{"compound": "Cu2MnAl Heusler alloy", "method": "LAK", "volume [Å³ per atom]": 13.5, "measured": "volume 13.17 Å³/atom (diffraction)"}